Computed values

Formula & Symmetry & Functional & Atomic volume [Å³ per atom] & lab value \\
\hline
monoclinic Dy(OH)$_2$Br & P2$_1$/m & r2SCANh & 13 & - \\
orthorhombic V$_3$Al$_2$B$_2$ & Cmmm & r²SCAN & 12 & - \\
orthorhombic In$_5$As$_3$S$_3$ & Pmm2 & r²SCAN & 29 & - \\
Y2NiGaGe5 & Amm2 & r²SCAN & 19 & - \\
tetragonal Ag$_2$ZnSiTe$_4$ & I$\bar{4}$ & HSE06+D3 & 28 & - \\
triclinic Sr$_{18}$Ni$_{13}$O$_{42}$ & P1 & r2SCAN+U & 13 & - \\
tetragonal RbReO$_4$ (rubidium perrhenate) & I4$_1$/a & HSE06 & 20 & - \\
tetragonal Ho$_5$Pt$_2$Bi & I4/mcm & r2SCAN+rVV10 & 25 & - \\
hexagonal TbCdGa & P$\bar{6}$2m & r²SCAN & 22 & - \\
tetragonal Li$_2$CN$_2$ (lithium carbodiimide) & I4/mmm & HSE06 & 12 & volume = 11.78 Å³/atom (diffraction) \\
YTiSbO6 & P312 & HSE06 & 12 & - \\
tetragonal PrAsO$_4$ (praseodymium(III) arsenate) & I4$_1$/amd & r²SCAN & 15 & - \\
orthorhombic SiAs2 & Pbam & r2SCAN+rVV10 & 23 & SiAs2 (Pa-3): volume = 18.21 Å³/atom (diffraction) \\
tetragonal ZrIn & P4/mmm & r²SCAN & 22 & - \\
orthorhombic Cr$_2$SiO$_4$ (chromium(II) orthosilicate) & Fddd & r2SCANh & 11 & volume = 10.89 Å³/atom (diffraction) \\
Mg3SeS2 & Cc & r²SCAN & 24 & - \\
trigonal WMo$_2$O$_8$ & P$\bar{3}$m1 & r2SCANh & 16 & - \\
wolframite indium niobate & - & HSE06 & 12 & volume = 11.96 Å³/atom (diffraction) \\
YRhSn & P-62m & r²SCAN & 21 & - \\
trigonal BaPbTeO$_6$ & P312 & r²SCAN & 17 & - \\
tetragonal CuBe$_2$GaSe$_4$ & I$\bar{4}$ & HSE06 & 19 & - \\
tetragonal SrNi$_2$As$_2$ & I4/mmm & r²SCAN & 18 & - \\
orthorhombic ScAlB$_3$ & Cmcm & r²SCAN & 10 & - \\
tetragonal Nb$_4$O$_5$ & P4$_2$/nmc & PBEsol & 12 & volume = 11.83 Å³/atom (diffraction) \\